DFT results

According to r²SCAN+rVV10, calcium hydride iodide (CaHI) in P4/nmm, #129 has a calculated band-gap energy of 3.6 eV.

At the r²SCAN+D4 level, SbS24I3 in R3m, #160 shows a calculated band-gap energy of 2.5 eV. In experiments on it, the band gap is 2.52 eV.

According to HSE06, Ba2TlSbO6 in P-3m1, #164 has a calculated band-gap energy of 2.2 eV.

At the HSE06 level, Ti2GeO6 in C2, #5 shows a calculated band-gap energy of 4.6 eV.

At the HSE06 level, CaMgCu2As2 in P-3m1 shows a calculated band-gap energy of 0.3 eV.

According to HSE06, Rb5KO3 in Amm2 has a calculated band-gap energy of 3.0 eV.

At the r2SCAN level, PaTiN3 (protactinium titanium nitride) in Pnma, #62 shows a calculated band-gap energy of 0.5 eV.

According to r²SCAN+D3, iodine pentoxide (I2O5) in P-1, #2 has a calculated band-gap energy of 3.0 eV.

According to HSE06, AlSiTe in R-3m has a calculated band-gap energy of 1.5 eV.

According to HSE06, MnSO4 in Pmn21 has a calculated band-gap energy of 6.2 eV.

At the DD-r²SCANH with spin-orbit coupling level, NbSeBr in R3m, #160 shows a calculated band-gap energy of 1.0 eV.

At the HSE06 level, Zr3O5Se in Pmmn, #59 shows a calculated band-gap energy of 2.6 eV.

According to HSE06, Cs3SbS2F4 in P-1, #2 has a calculated band-gap energy of 2.5 eV.

According to HSE06, Sr2BeN2 (strontium beryllium nitride) in I4/mmm, #139 has a calculated band-gap energy of 1.8 eV.

According to r2SCAN, ZrNiAu in I4mm has a calculated band-gap energy of 0.0 eV.

At the HSE06 level, LaLuAu2O4 (lanthanum lutetium gold oxide) in C2/m, #12 shows a calculated band-gap energy of 3.6 eV.

At the HSE06 level, AgNaP2S6 in C2, #5 shows a calculated band-gap energy of 3.4 eV.

At the HSE06 level, PaFr2OF5 in I4mm, #107 shows a calculated band-gap energy of 5.7 eV.

At the HSE06 level, Mg3Li3As2P in P3m1, #156 shows a calculated band-gap energy of 1.9 eV.

At the evGW0 level, NaAg3Bi2O6 (sodium silver bismuth oxide) in P6322, #182 shows a calculated band-gap energy of 2.4 eV.

According to HSE06, BaMn2Sb2 (barium manganese antimonide) in I4/mmm, #139 has a calculated band-gap energy of 0.8 eV. Experimentally, it has a band gap of 0.41 eV (tetragonal ThCr2Si2-type, four-probe electrical resistivity).

According to DD-r²SCANH with spin-orbit coupling, NaBaAlF6 (sodium barium aluminum fluoride) in P42/mmc, #131 has a calculated band-gap energy of 13.6 eV.

According to HSE06, SnSi3S8 in P-4 has a calculated band-gap energy of 3.5 eV.

At the r²SCAN+rVV10 level, Rb2CaBeF6 in Fm-3m shows a calculated band-gap energy of 8.4 eV.